Computed values

- In<sub>4</sub>GaSb<sub>5</sub> (space group No. 82): r²SCAN cell volume per atom 33.8 Å^3/atom
- La<sub>3</sub>FeO (space group No. 221): GGA-PBEsol total magnetic moment per atom 0.54 μB/atom
- BeMg3Te4 (space group P-43m): r²SCAN cell volume per atom 30.8 Å^3/atom
- V6WPt (space group I4/mmm): GGA-PBEsol N(E) within ~0.2 eV of E<sub>F</sub> 0.699 states/eV per atom, G<sub>Hill</sub> 97.53 GPa, E<sub>Hill</sub> 257.1 GPa, elastic modulus C<sub>11</sub> 356.8 GPa, elastic modulus C<sub>12</sub> 187.0 GPa, elastic modulus C<sub>13</sub> 162.2 GPa
- Zr<sub>3</sub>IrZnNiAl<sub>3</sub> (space group No. 174): PET-OMat-S (machine-learned potential) (remark: doubtful: it relaxed to a cell whose proportions differ from the given one's by over 8%) frequency of the lowest Γ-point optical mode (negative values denote imaginary frequencies) 122.2 1/cm
- Ba<sub>2</sub>ZrNbO<sub>6</sub> (space group No. 225): SevenNet-0 (machine-learned potential) (remark: without LO-TO splitting) maximum zone-center phonon frequency (no LO-TO splitting) 653 1/cm
- TlInZnSiTe<sub>4</sub> (space group No. 23): SevenNet-0 (machine-learned potential) heat of formation -0.28 eV per atom
- tetragonal SiS<sub>2</sub> (space group No. 122), -0.5% [100] uniaxial strain: MN12-SX theoretical smallest direct gap 4.277 eV
- CdSiN<sub>2</sub> (space group No. 122), (001) plane strained biaxially by -2.25%: PET-OMAD-S (machine-learned potential) total energy per atom referenced to zero strain 8.034 meV/atom, average in-plane stress (tensile positive) -4.967 GPa
- MoTi4C5 (space group I4/m): PET-OMAD-S (machine-learned potential) elastic modulus C<sub>44</sub> 133.3 GPa, ν<sub>VRH</sub> 0.252, longitudinal wave speed c<sub>L</sub> in a polycrystal 9.115 km/s, shear sound speed (polycrystalline) 5.246 km/s, Debye temperature from elastic constants 808.1 K
- CMo2 (space group P-3m1), +1.5% biaxial strain in the (10-10) plane: HSE cell volume per atom 12.5 Å^3/atom
- L10 TaIr: vdW-DF3-opt2 basal-plane ρλ 6.090 10⁻¹⁶ Ω m², ρλ along the c-axis 6.571 10⁻¹⁶ Ω m²
- IrPd (space group No. 187): r²SCAN bulk modulus B 277 GPa
- K2HSBr (space group P21/m): r²SCAN a 6.600 Å, unit-cell parameter b 4.827 Å, unit-cell edge length c 8.967 Å, mass per unit volume 2.239 g/cm^3, average distance from each atom to its closest neighbor 2.340 Å, cell angle beta (conventional cell) 96.89 degrees
- PbIrF<sub>6</sub> (space group No. 148): GGA-PBEsol frequency of the lowest Γ-point optical mode (negative values denote imaginary frequencies) 84.71 1/cm
- Y<sub>3</sub>Zn<sub>2</sub>Si (space group No. 123), at the lattice parameters of Y<sub>3</sub>Zn<sub>2</sub>Ga: rev-vdW-DF2 N(E) within ~0.2 eV of E<sub>F</sub> 0.694 states/eV per atom
- LiHfNO (space group No. 59): GGA-PBEsol conduction-band effective mass 0.56 m0
- Sc<sub>2</sub>TaTi<sub>3</sub>Fe<sub>6</sub> (space group No. 107): HSE heat of formation 0.11 eV per atom
- Zr<sub>3</sub>Pt<sub>3</sub>GeSi<sub>2</sub> (space group No. 44): GLLB-SC (remark: doubtful) conduction-band effective mass 0.93 m0
- CaCuMgSi2 (space group I-4m2): PET-MAD-S 1.6 (machine-learned potential) G<sub>Hill</sub> 43.06 GPa, E<sub>Hill</sub> 106.2 GPa, elastic modulus C<sub>11</sub> 111.5 GPa, elastic modulus C<sub>12</sub> 36.01 GPa, elastic modulus C<sub>13</sub> 41.77 GPa, elastic modulus C<sub>33</sub> 140.7 GPa
- Sr2AlNbO6 (space group Fm-3m): OFR2 theoretical band-gap energy 3.09 eV
- CuGaCl4 (space group I-4), +2% biaxial strain in the (001) plane: MACE-MPA-0 (machine-learned potential) (remark: doubtful: it relaxed to a cell whose proportions differ from the given one's by over 8%) cell volume per atom 29.9 Å^3/atom; vs experimental value: unstrained CuGaCl4 (P-42c): volume = 24.90 Å³/atom (288 K, diffraction)
- TiWNi2Zn2 (space group P-3m1): SevenNet-0 (machine-learned potential) heat of formation -0.14 eV per atom
- KAgSnF<sub>6</sub> (space group No. 149): GGA-PBEsol ε<sub>s</sub> 6.1
- InGa<sub>3</sub>PSb<sub>2</sub>As (space group No. 25), -1% [001] uniaxial strain: GGA-PBEsol (remark: doubtful: differences from other cells or methods may come from unequal k-meshes, smearings or other settings; without LO-TO splitting) maximum zone-center phonon frequency (no LO-TO splitting) 306 1/cm
- Au2SnGeTe4 (space group Fmm2), on the lattice of Ag2SnGeTe4: r²SCAN (remark: without LO-TO splitting) maximum zone-center phonon frequency (no LO-TO splitting) 207 1/cm
- Pd<sub>3</sub>Ni<sub>3</sub>GeSi<sub>2</sub> (space group No. 174): SevenNet-0 (machine-learned potential) cell volume per atom 13.1 Å^3/atom
- Cu3Ge (space group I4/mmm): r²SCAN+rVV10 cell volume per atom 12.2 Å^3/atom
- Sc<sub>2</sub>InYN<sub>4</sub> (space group No. 65): rMS-RPBEl conduction-band effective mass 0.33 m0
- GaAlN<sub>2</sub> (space group No. 123), pressure: 3 GPa: WC theoretical smallest direct gap 2.117 eV
- Sb<sub>2</sub>Ga<sub>2</sub>PAs<sub>3</sub> (space group No. 25): PBEsol+D3(BJ) heat of formation 0.21 eV per atom
- Ta<sub>3</sub>Pb (space group No. 65): GGA-PBEsol a 6.260 Å, unit-cell parameter b 6.451 Å, unit-cell edge length c 3.703 Å, mass per unit volume 16.66 g/cm^3, average distance from each atom to its closest neighbor 2.912 Å, average distance from Pb to its 12 nearest neighbors 3.000 Å